Calculations on IrMn3Zr2 (R-3m) with DFT (r2SCAN) yield a calculated E_gap of 0.0 eV. Calculations on a vacant O site in MgGeTeO6 (P-31c) with r²SCAN, against HSE06's band edges yield a donor ionization energy of 2.50 eV and an ionisation energy of the defect's deepest level with respect to the closer band edge of 2.23 eV. With DFT (r2SCAN), we obtain for a neutral Cu vacancy in Tl2Cu2GeTe4 (Ibam) (Cu-rich) a defect formation enthalpy ΔH_f of 0.2 eV. With r²SCAN+rVV10, we obtain for Hg5TeSe4 (P3m1) an average volume per atom of 30 Å3/atom. Calculations on wolframite-type scandium niobate with DFT (r2SCAN) yield a depth of the in-gap state of the self-trapped hole of 1.66 eV and a hole self-trapping energy of 0.57 eV. In experiments on GeSe0.5S0.5 (alloy, Pnma), the band gap is 1.38 eV (polarised absorption and photoreflectance). Calculations on ordered GeSe0.5S0.5 (P2_1/m) with evGW0 yield a calculated E_gap of 1.8 eV. Calculations on a S interstitial in Zr2MgN3 (Pnma) with DFT (r2SCAN) (remark: with one N atom pushed out of its site, with the framework broken) yield an interstitial sulfur binding energy of -3.68 eV. Calculations on pseudowollastonite-type SrGeO3 (C2/c) with hybrid DFT (HSE06) yield a total magnetic moment per atom of 0.0 μ_B/atom. With DFT (r2SCAN), we obtain for the (100) GdNa2Cl5 surface (Pnma) a surface energy per unit area of 0.2 J/m2. Calculations on C4O8N8Cl4 (P2_1/c) with hybrid DFT (HSE06) yield a calculated E_gap of 2.6 eV. With r²SCAN (on a learned potential's structures, which DFT didn't relax again where its forces were small, with any size correction from that potential's own relaxations), we obtain for WMgSrBaO6 (F-43m) an interstitial H migration barrier along the lowest-energy path of 0.703 eV. With r²SCAN+rVV10, we obtain for K2HfSe3 (C2/m) a total magnetic moment per atom of 0.0 μ_B/atom. With r²SCAN+rVV10, we obtain for the (102) In2AgLiS4 surface (I-4) a surface energy per unit area of 0.7 J/m2. With HSE06 with spin-orbit coupling where it matters, over all directions, we obtain for layered perovskite strontium pyroniobate (Cmc2_1) an electron effective mass of 1.32 m_0. With DFT (r2SCAN), we obtain for Hf2TiCo2Si3 (Cmcm) a ΔE_f of -0.8 eV/atom. With vdW-DF3-opt2, we obtain for SnZrTe4 (Cmc2_1) a total magnetic moment per atom of 0.0 μ_B/atom. With DFT (r2SCAN), we obtain for Bi2Ca2O5 (P-1) an incompressibility of 48 GPa. Calculations on Ti3Se4 (P63/m) with DFT (r2SCAN) yield an average volume per atom of 22 Å3/atom. With DFT (r2SCAN), we obtain for ordered ZrSb0.5As0.5 (R3m) a shear modulus μ of 63 GPa and a Young's modulus of elasticity of 159 GPa. Calculations on dimolybdenum boride (Cmcm) with DFT (r2SCAN) yield a total magnetic moment per atom of 0.0 μ_B/atom. Calculations on ZrYSb (I4/mmm) with DFT (PBEsol) yield an incompressibility of 88 GPa. Calculations on the (001) AgRhMg2 surface (P4/mmm) with DFT (r2SCAN) yield an E_ads(O) from r2SCAN of -0.951 eV. Calculations on Pd40NbMg8Sb7 (I4/mmm) with DFT (r2SCAN) yield a ρ_calc of 9.51 g/cm3, an energy relative to competing phases of 37 meV atom⁻¹, a cohesion energy of 4.09 eV/atom and a total density of states (TDOS) at E_F of 0.25 per eV per atom. With DFT (r2SCAN), we obtain for the (131) In3CdZr2 surface (Cmmm) (remark: on (131), next to Zr) an energy barrier for NH3 dissociation from the molecularly adsorbed state (r²SCAN) of 0.97 eV and an energy of the NH3 dissociation transition state with the r2SCAN functional of -0.105 eV.